First-principles data

GaInSc2O6 [R-3, #148] (R-3 chemical order, 0% hetero-pairs) was studied in MACE-MPA-0 (machine-learned potential), where its formation energy equals -2.73 eV/atom. PdIn3 [Pm-3m] was studied in PET-OMat-S (machine-learned potential), where its volume equals 22.0 Å³/atom. HfSiC2 [P63mc, #186] was studied in PBEsol, where its mean electron effective mass equals 0.50 m_e. ordered Sn0.5Si0.5O2 [Pmmm, #47] was studied in PET-OMat-S (machine-learned potential), where its volume equals 10.4 Å³/atom. Within PBE+D4, sinoite (disilicon dinitride oxide) ((010) plane strained biaxially by +1.2%) is found to have an energy relative to the unstrained cell of 3.358 meV/atom and a mean in-plane stress, positive in tension of 3.690 GPa. SnRuSr2O6 [I4/m, #87] was studied in PBEsol, where its formation energy equals -2.07 eV/atom. Within SevenNet-0 (machine-learned potential), AlAu [R-3m, #166] is found to have a shear modulus (Hill average) of 15.86 GPa, a Young's modulus (Hill average) of 45.51 GPa, an elastic constant C11 of 118.8 GPa, an elastic constant C12 of 104.9 GPa, an elastic constant C13 of 110.5 GPa and an elastic constant C33 of 202.8 GPa. CsCdF2I [Pmmm] was studied in PET-MAD-S 1.6 (machine-learned potential), where its volume equals 26.6 Å³/atom. A sheet of GeS (-1.2% biaxial strain in its plane) was studied in revPBE, where its hole mass (harmonic mean over directions) equals 0.720 m_e, its energy relative to the unstrained cell equals 1.814 meV/atom and its mean in-plane stress, positive in tension equals -0.468 N/m. Within PBE, a two-dimensional structure of zinc nitride fluoride (remark: doubtful) is found to have a work function of 3.74 eV. Mo5WN6 [P-3m1, #164] (under +2.25% shear between [0001] and [11-20]) was studied in PET-OMAD-S (machine-learned potential), where its energy relative to the unstrained cell equals 4.545 meV/atom and its shear stress equals 6.553 GPa. Within LDA, 1T-titanium ditelluride [P-3m1, #164] ((0001) plane strained biaxially by +2%) (remark: without LO-TO splitting) is found to have a highest zone-center phonon frequency of 271 cm-1. cobalt(III) fluoride [R-3c, #167] was studied in revPBE, where its net magnetic moment equals 0.55 μB/atom. ordered In0.75Ga0.25Se [P3m1, #156] was studied in MACE-MPA-0+D3(BJ) (machine-learned potential), where its formation energy equals -0.52 eV/atom. Within LDA, In2PAs [I-42d] (+1% uniaxial strain along [001]) is found to have a calculated band gap of 0.00 eV. ZrSiC2 [P63mc, #186] was studied in PBE, where its mean electron effective mass equals 0.48 m_e. Within CHGNet 0.3.0 (machine-learned potential), Cd3F2Br2Cl2 [Fmmm, #69] (+0.5% [001] uniaxial strain) is found to have a volume of 30.2 Å³/atom. Cd6SSe2Te3 [C2, #5] was studied in PBE, where its formation energy equals -0.37 eV/atom. Mg5S2Se2Te [I-4m2, #119] was studied in PET-OMAD-S+D3(BJ) (machine-learned potential) (remark: without LO-TO splitting), where its highest zone-center phonon frequency equals 350 cm-1. Within r2SCAN, scandium(III) oxide [R-3c, #167] (-2% [1-100] uniaxial strain) is found to have a volume of 11.6 Å³/atom. Measurements on unstrained Sc2O3 (Ia-3) find a volume of 11.80 Å³/atom (diffraction). Within GLLB-SC, B3PAs2 [Imm2, #44] is found to have a hole mass (harmonic mean over directions) of 0.260 m_e. Within PBEsol, MoIr9 [P-6m2] is found to have a density of states within about 0.2 eV of the Fermi level of 1.058 states/eV per atom. Within PBEsol, C15 ScAl2 [Fd-3m] (+1.5% biaxial strain in the (001) plane) is found to have a volume of 18.2 Å³/atom. MnSi2 [I4/mmm] was studied in revPBE, where its net magnetic moment equals 0.31 μB/atom. Within r2SCAN+SOC, rock-salt scandium antimonide (remark: without LO-TO splitting) is found to have a highest zone-center phonon frequency of 209 cm-1. Within WC, 6H-silicon carbide [P63mc, #186] (+0.5% [11-20] uniaxial strain) (remark: doubtful: the k-points may have missed a band edge, or a crossing of bands) is found to have a mean electron effective mass of 0.50 m_e. Experiment gives unstrained SiC (6H, P63mc) an electron mass of 0.69 m_e. tetragonal perovskite strontium stannate was studied in rigid-ion Morse (force field), where its volume equals 13.4 Å³/atom. Experiment gives SrSnO3 (Pnma) a volume of 13.13 Å³/atom (diffraction). Al5PAs4 [I-4] was studied in MACE-MPA-0 (machine-learned potential), where its elastic constant C44 equals 50.82 GPa. Ti2W5 [Fmmm] was studied in LAK (remark: doubtful: it includes the strain energy of another functional's geometry), where its formation energy equals 0.03 eV/atom. NiPtCo [P3m1, #156] was studied in SevenNet-0 (machine-learned potential) (remark: without LO-TO splitting), where its highest zone-center phonon frequency equals 260 cm-1. VTi2ZrSi4 [Pmm2, #25] was studied in PBEsol, where its density of states within about 0.2 eV of the Fermi level equals 0.565 states/eV per atom. Within PBE+D3(BJ), CuInF2Cl2 [P4mm] is found to have a density of states within about 0.2 eV of the Fermi level of 0.227 states/eV per atom.